Calculated properties

[r²SCAN] TiNbO4 (Cmmm, #65), (100)-oriented surface, t_film = 6.6 Å: E_surf = 0.7 J m-2
[GGA-PBE] NbVP2 (Imm2), (010) surface, 4.9 Å film: DOS within ~0.2 eV of E_F = 0.972 states/eV per atom
[GGA-PBE] TaMoN2 (P-3m1, #164), (10-10)-oriented surface, t_film = 4.9 Å (remark: doubtful: it includes the strain energy of another functional's geometry): E_surf = 1.9 J m-2
[MACE-MPA-0 (machine-learned potential)] ordered Zr1.5Hf0.5CrN3 (P-62m, #189): E_f = -1.2 eV per atom
[r²SCAN+SOC] TaWN2 (P-6m2, #187), (11-20)-oriented surface, t_film = 5.8 Å: calculated bandgap energy = 0.0 eV
[PBEsol+D3(BJ)] In4Se3S (Pm), sheet, 2 layers: electron effective mass m* = 0.16 m0
[GGA-PBEsol] FeCo3 (P4/mmm, #123), platinum substituting for cobalt (next to 12 Co), 1 of 24 replaced: DOS within ~0.4 eV of E_F = 1.196 states/eV per atom, near-E_F spin polarization = -39.93 %, net μ_spin per cell = 56.74 μ_B, maximum site-projected spin moment = 2.492 μ_B
[PBEsol+D3(BJ)] ordered Ge0.5Si0.5O2 (C2, #5), nitrogen substituting for oxygen (site 2 of 5), 1 of 24 replaced: net μ_spin per cell = 1 μ_B, maximum site-projected spin moment = 0.706 μ_B
[optB88-vdW] 2H-TaS2 (P63/mmc), sheet, 3 layers: work function Φ = 6.2 eV; vs expt.: TaS2 (P63/mmc): work function = 5.6 eV
[vdW-DF-cx] SnPt2SSe5 (Cm, #8), 2D sheet, thickness 1 layer (remark: doubtful): conduction band minimum below the vacuum level = 4.6 eV
[r²SCAN+D3(BJ)] SnSi2CGe2 (P3m1), N substituting for C, 1 in 4 (remark: doubtful: it includes the strain energy of another functional's geometry): energy of substitution = -0.7 eV
[r²SCAN+rVV10] ordered NiGe0.5Si0.5 (Pmc2_1, #26), (010)-oriented surface, t_film = 11.3 Å (remark: doubtful: it includes the strain energy of another functional's geometry): E_surf = 2.4 J m-2